La-substituted wurtzite Al0.75Sc0.25N (16.7% cation-site substitution), (0001) film, equibiaxial strain -1%, one SQS realization (Al28Sc12La8N48), single polarization domain by r²SCAN (remark: the same calculation in r2SCAN+rVV10 missed its lab check) → piezoelectric constant d33,f of a clamped film (along its normal) 7.28 pm/V
Ti(NH)Br* → Ti(NH)* + Br* on N/Ti-terminated TiN(100) by RPBE//rev-vdW-DF2 (remark: the top lies below the separated reactants or products) → activation barrier from the adsorbed reactant 1.30 eV
Co2B (I4/mcm) by RPBE//rev-vdW-DF2 (remark: only collinear orders in a small cell were searched) → net magnetic moment per formula unit 2.09 μB, largest atomic moment 1.06 μB; vs measured: ordered moment 0.81 μB (single crystal, for Co, magnetometry)
pair of neutral H and Rb atoms in vacuum, lowest-energy state found, with respect to the isolated atoms by scalar-relativistic PBE0 (remark: not checked against measurements) → interaction energy (2 Å apart) -1.393 eV
glassy InGaZnO4, In atom (bonded to 6 O; 3.44 Å from the defect) at interstitial H (charge +1; as a hydroxyl; nearest metals In at 2.5 Å, Ga at 2.6 Å, Ga at 2.7 Å, Zn at 2.7 Å and In at 3.0 Å) by r²SCAN (remark: not checked against measurements; a learned potential made the glass; without the cell's charged background, about 0.2 eV higher per unit of positive charge; with the core hole its sign may differ) → initial-state In 1s binding-energy shift (relative to its element's mean in the defect-free film) -0.09 eV, initial-state In 1s binding-energy shift (relative to the same atom without the defect) 0.09 eV
bare Ru(0001) vs. methylated amorphous SiO2 standing in for SiOCH, σ(Si-CH3) = 2.8 nm⁻², σ(OH) = 1.4 nm⁻², initial uptake of bis(ethylcyclopentadienyl)ruthenium after the inhibitor CF3COOH (100 Pa; a full layer wherever it stays), P_prec = 10 Pa by transition-state theory on optB88-vdW//r2SCAN+rVV10 (no better than guessing on published processes) (remark: r2SCAN+rVV10 missed its lab check on sticking probabilities; first steps on ideal surfaces, not a film's selectivity; one patch of a glass that a learned potential made; the limits are for a further step that takes 1 s or no time; the slab may have a lower form; this approach missed its lab check on selectivity) → lower limit of log10 of the uptake rate on Ru(0001) over that on SiOCH (150 °C) -33.3, upper limit of log10 of the uptake rate on Ru(0001) over that on SiOCH (150 °C) -29.6
rutile-type TiO2, (110) film at -0.5% biaxial strain, space group Imma, the ideal rutile cell's axes a ≤ b, single domain at 0 K and fixed strain by r2SCAN+rVV10 with PBEsol's Born charges and ε∞ (remark: this method missed its lab check; its symmetry isn't settled; undoped rutile TiO2 comes out much too soft) → permittivity between fields of ±1 MV/cm (normal to the film) 211, polarization induced by 1 MV/cm (normal to the film) 18.60 μC/cm², energy density stored at 1 MV/cm (normal to the film) 7.56 J/cm³
Al(NMe2)3 adsorbed on Ru(0001), with a quarter layer of O in hcp hollows (2×2), non-dissociative adsorption, θ = 0.99 nm⁻² by r2SCAN+rVV10 (remark: not checked against measurements; counts from the monomer, though the vapour can be largely dimers) → adsorption energy (negative if bound) -3.31 eV
In-substituted wurtzite AlN (8.33% cation-site substitution), fully relaxed, single Al44In4N48 SQS by HSE → static permittivity perpendicular to c (at fixed strain) 8.01, static permittivity along c (at fixed strain) 9.42
polar orthorhombic HfO2 (space group 29) with cation-site Cd at 3.12% and compensating O vacancies on 1.56% of the O sublattice, fully relaxed, single Hf31CdO63 SQS by GGA-PBEsol → mean static permittivity (at fixed strain) 22.1, static permittivity along the long axis a (at fixed strain) 19.9, static permittivity along b (at fixed strain) 23.9, static permittivity along the polar axis c (at fixed strain) 22.5
first transition state in the aqueous cleavage of the Si-H bond of Si(OSiH3)3-H (a cluster model of silicon's native oxide) by HF, 3 further explicit waters, etchant at 1 mol/L, associative path; at this point: Si-F forms and H transfer by ωB97M-V/SMD//B3LYP-D4 → Si-H Wiberg bond order (bond to the leaving group) 0.84, intrinsic atomic orbital charge on the central Si 1.64 e, intrinsic atomic orbital charge on the leaving H -0.21 e, Si-F Wiberg bond order (forming bond) 0.25
reaction Ti(N(CH3)2)4* → Ti(N(CH3)2)3* + N(CH3)2* on Si-terminated C54-TiSi2(111) precovered with 8.8 Cl per nm², surface cell area 1.82 nm² by rev-vdW-DF2 (remark: this method missed its lab check on clean surfaces' barriers; the surface itself rearranges; the layer rearranges into a higher form than its reference, and a lower one may exist; may include a further rebuilding of the surface; any barrier to entering the layer is left out; only an estimate, as no saddle converged) → energy of the transition state relative to the gas-phase reactant 0.00 eV